First-principles data

crystal & symmetry & case & functional & remark & result & measured \\
\hline
LiCuO$_2$ & C2/m & temperature: 300 & DFT (PBEsol) & - & largest principal value of the PBEsol BTE lattice thermal conductivity tensor at 300 K 30.01 W/(m·K); smallest principal value of the PBEsol BTE lattice thermal conductivity tensor at 300 K 4.98 W/(m·K); PBEsol-BTE phonon thermal conductivity anisotropy factor (maximum/minimum) at T = 300 K 6.02; average lattice thermal conductivity of the isotopically pure crystal at 300 K (BTE, PBEsol) 14.06 W/(m·K); phonon ⟨Γ/ω⟩ at 300 K (PBEsol, BTE) 3.9 %; MFP above which phonons contribute half of κ$_L$ at 300 K from the Boltzmann transport equation with PBEsol 14.4 nm & - \\
TlI$_2$ & P-1 & - & r²SCAN+rVV10 & - & magnetic moment per atom 0.00 μ_B/atom & - \\
LaThBeSi$_3$ & Pmm2 & - & PBEsol with the coupling to phonons & - & Sommerfeld coefficient 8.30 mJ/(mol K²) & - \\
LuAgMgS$_3$ & P3m1 & - & r2SCAN meta-GGA & - & mass density 5.31 g cm⁻³; energy relative to the most stable decomposition products 41 meV per atom; cohesive energy 4.49 eV/atom & - \\
t-zirconia & - & - & a symmetry test for piezoelectricity & - & unsigned longitudinal piezoelectric modulus d in the c direction 0.0 pC/N; maximum electromechanical coupling coefficient k_t² 0.0 %; d$_{33}$,max 0.0 pC/N; maximum longitudinal piezoelectric stress coefficient 0.00 C/m²; max. clamped-film piezoelectric constant e31,f 0.00 C/m²; maximum longitudinal piezoelectric voltage coefficient 0 mV m/N & - \\
LiAl$_4$ & P-3m1 & - & r2SCAN meta-GGA & - & magnetic moment per atom 0.00 μ_B/atom & - \\
Li$_4$AgCl$_5$ & C2/m & - & r²SCAN+rVV10 & - & averaged effective mass of the heavier carrier type (electron or hole) 3.30 m₀; electron–hole mass asymmetry (larger mean mass divided by smaller) 5.50 & - \\
boron nitride (BN) & Imm2 & - & r²SCAN+D4 & without LO-TO splitting & ω$_{max}$(Γ) 1390 cm⁻¹ & BN (hexagonal, AA' stacking, P63/mmc): highest zone-centre phonon 1366 cm⁻¹ (Raman spectroscopy) \\
VSiB & Cmcm & compare: mixture & BEEF-vdW against the same mixture & - & BEEF-vdW energy relative to the mixture of competing phases 17 meV per atom & - \\
lanthanum aluminate (LaAlO$_3$) & Imma & - & r2SCAN meta-GGA & - & mass density 6.51 g cm⁻³; energy relative to the most stable decomposition products -70 meV per atom; cohesive energy 6.83 eV/atom & LaAlO3 (rhombohedral perovskite, R-3c): density 6.51 g/cm³ \\
Pr$_3$Al$_5$O$_{12}$ & Ia-3d & - & r2SCAN meta-GGA & - & ΔE$_f$ -3.47 eV/atom & - \\
rubidium tetrachlorogallate (RbGaCl$_4$) & Pnma & - & HSE06 hybrid DFT & - & calculated electronic band gap 6.06 eV & - \\
silver dimolybdate (Ag$_2$Mo$_2$O$_7$) & P2$_1$/c & - & r²SCAN+rVV10 & - & mass density 5.93 g cm⁻³; energy relative to the most stable decomposition products 40 meV per atom; cohesive energy 5.06 eV/atom & - \\
SrZnF4 & I41/a & - & r2SCAN meta-GGA & - & calculated electronic band gap 5.92 eV & - \\
KSrP & P-62m & - & r2SCAN meta-GGA & - & electron Fröhlich coupling constant α 1.07; Fröhlich polaron binding energy for electrons 31.9 meV; Fröhlich polaron coupling constant α$_h$ of valence-band holes 1.77; Fröhlich polaron binding energy for holes 53.9 meV; mode-averaged longitudinal polar-optical phonon energy 29 meV; high-frequency dielectric constant ε$_∞$ used in the polaron model 5.93 & - \\
double perovskite Ca$_2$AlTaO$_6$ & - & temperature: 300, grain: 20 & DFT (PBEsol) & - & largest principal value of the PBEsol BTE lattice thermal conductivity tensor at 300 K 6.53 W/(m·K); average lattice thermal conductivity of the isotopically pure crystal at 300 K (BTE, PBEsol) 6.14 W/(m·K); τ$_{4ph}$⁻¹/τ$_{tot}$⁻¹ of heat-carrying modes (300 K, BTE, PBEsol) 6 %; MFP above which phonons contribute half of κ$_L$ at 300 K from the Boltzmann transport equation with PBEsol 36.0 nm & - \\